Compound  Space group  experimental value  Theory  Remark  Result
SrLa2S2F4  I4/mmm  -  HSE06  -  electronic contribution to the dielectric constant 3.97; refractive index (RI) 1.99; double refraction 0.263; optical reflectivity at photon energies below E_g 0.110; electronic polarizability 19.3 Å³ per formula unit
CsNa3Li12Ge4O16  I4/m  -  r2SCAN  -  electronic contribution to the dielectric constant 2.79; ionic dielectric constant 7.59; refractive index (RI) 1.67; double refraction 0.001; optical reflectivity at photon energies below E_g 0.063; electronic polarizability 35.8 Å³ per formula unit
Ca2Mn2O7  P-1  -  r2SCAN+U and HSE06  -  electronic contribution to the dielectric constant 4.04; ionic dielectric constant 8.76; refractive index (RI) 2.01; double refraction 0.210; optical reflectivity at photon energies below E_g 0.113; electronic polarizability 16.8 Å³ per formula unit
NaVSe2  R-3m  -  HSE06  -  electronic contribution to the dielectric constant 7.84; refractive index (RI) 2.80; double refraction 0.804; optical reflectivity at photon energies below E_g 0.224; electronic polarizability 13.9 Å³ per formula unit
Ca3MoN4  Pmn21  -  r2SCAN  -  electronic contribution to the dielectric constant 4.97; ionic dielectric constant 5.88; refractive index (RI) 2.23; double refraction 0.043; optical reflectivity at photon energies below E_g 0.145; electronic polarizability 17.8 Å³ per formula unit
CsLuS2  R-3m  -  HSE06  -  electronic contribution to the dielectric constant 4.59; refractive index (RI) 2.14; double refraction 0.099; optical reflectivity at photon energies below E_g 0.132; electronic polarizability 14.2 Å³ per formula unit
NH4CdPO4·H2O  Pnma  -  r2SCAN and r2SCAN+rVV10  has imaginary modes  electronic contribution to the dielectric constant 2.65; refractive index (RI) 1.63; double refraction 0.037; optical reflectivity at photon energies below E_g 0.057; electronic polarizability 10.7 Å³ per formula unit; highest polar LO phonon frequency 3534 1/cm
terbium nitride  Fm-3m  -  r2SCAN  -  electronic contribution to the dielectric constant 11.9; ionic dielectric constant 167; refractive index (RI) 3.45; double refraction 0.000; optical reflectivity at photon energies below E_g 0.303; electronic polarizability 5.60 Å³ per formula unit
Ag2BeSiTe4  I-4  -  r2SCAN and r2SCAN+rVV10  -  electronic contribution to the dielectric constant 9.07; ionic dielectric constant 1.55; refractive index (RI) 3.01; double refraction 0.031; optical reflectivity at photon energies below E_g 0.251; electronic polarizability 38.5 Å³ per formula unit
Ga2TeS2  I41md  -  r2SCAN and r2SCAN+rVV10  -  electronic contribution to the dielectric constant 6.02; ionic dielectric constant 2.54; refractive index (RI) 2.45; double refraction 0.076; optical reflectivity at photon energies below E_g 0.177; electronic polarizability 18.9 Å³ per formula unit
AgPtAuF6  P-31c  -  r2SCAN  has imaginary modes  electronic contribution to the dielectric constant 4.51; refractive index (RI) 2.12; double refraction 0.185; optical reflectivity at photon energies below E_g 0.129; electronic polarizability 17.0 Å³ per formula unit; highest polar LO phonon frequency 570 1/cm
Ba2PtH6  Cmce  -  HSE06  -  electronic contribution to the dielectric constant 5.25; refractive index (RI) 2.29; double refraction 0.263; optical reflectivity at photon energies below E_g 0.154; electronic polarizability 18.2 Å³ per formula unit
LaYCu2O2Te2  P4mm  -  HSE06  -  electronic contribution to the dielectric constant 7.34; refractive index (RI) 2.71; double refraction 0.187; optical reflectivity at photon energies below E_g 0.212; electronic polarizability 25.4 Å³ per formula unit
Mg2InVN4  Pmn21  -  r2SCAN  -  electronic contribution to the dielectric constant 5.81; ionic dielectric constant 6.02; refractive index (RI) 2.41; double refraction 0.272; optical reflectivity at photon energies below E_g 0.171; electronic polarizability 15.1 Å³ per formula unit
NaCrSe2  R-3m  -  r2SCAN and HSE06  -  electronic contribution to the dielectric constant 7.49; ionic dielectric constant 4.12; refractive index (RI) 2.74; double refraction 0.671; optical reflectivity at photon energies below E_g 0.216; electronic polarizability 13.5 Å³ per formula unit
NbCoGe  F-43m  -  r2SCAN  -  electronic contribution to the dielectric constant 20.5; ionic dielectric constant 11.4; refractive index (RI) 4.52; double refraction 0.000; optical reflectivity at photon energies below E_g 0.407; electronic polarizability 9.43 Å³ per formula unit
Y3Ga5HfO14  P321  -  HSE06  -  electronic contribution to the dielectric constant 3.59; refractive index (RI) 1.90; double refraction 0.051; optical reflectivity at photon energies below E_g 0.096; electronic polarizability 31.3 Å³ per formula unit
MgGe2Te3  Immm  -  HSE06  -  electronic contribution to the dielectric constant 30.3; refractive index (RI) 5.50; double refraction 1.646; optical reflectivity at photon energies below E_g 0.479; electronic polarizability 34.2 Å³ per formula unit
germanium monoxide  Pca21  GeO (amorphous): refractive index 1.78  r2SCAN and r2SCAN+rVV10  -  electronic contribution to the dielectric constant 5.13; ionic dielectric constant 5.10; refractive index (RI) 2.26; double refraction 0.021; optical reflectivity at photon energies below E_g 0.150; electronic polarizability 4.36 Å³ per formula unit
InCr5Se8  Cm  -  HSE06  -  electronic contribution to the dielectric constant 11.7; refractive index (RI) 3.42; double refraction 0.389; optical reflectivity at photon energies below E_g 0.300; electronic polarizability 56.9 Å³ per formula unit
Ba2Ta2O7  C2/m  -  HSE06  -  electronic contribution to the dielectric constant 2.88; refractive index (RI) 1.70; double refraction 0.023; optical reflectivity at photon energies below E_g 0.067; electronic polarizability 20.7 Å³ per formula unit
zinc blende gallium phosphide  F-43m  electronic permittivity 9.11, refractive index 3.452 (zinc blende, at 545 nm)  r2SCAN  -  electronic contribution to the dielectric constant 9.36; ionic dielectric constant 2.02; refractive index (RI) 3.06; double refraction 0.000; optical reflectivity at photon energies below E_g 0.257; electronic polarizability 7.12 Å³ per formula unit
Sr2ZnRhO6  P21/c  -  r2SCAN and HSE06  -  electronic contribution to the dielectric constant 7.43; ionic dielectric constant 25.4; refractive index (RI) 2.73; double refraction 0.033; optical reflectivity at photon energies below E_g 0.215; electronic polarizability 19.9 Å³ per formula unit
BaTi(AsO4)2  C2/m  -  HSE06  -  electronic contribution to the dielectric constant 3.30; refractive index (RI) 1.82; double refraction 0.053; optical reflectivity at photon energies below E_g 0.084; electronic polarizability 18.4 Å³ per formula unit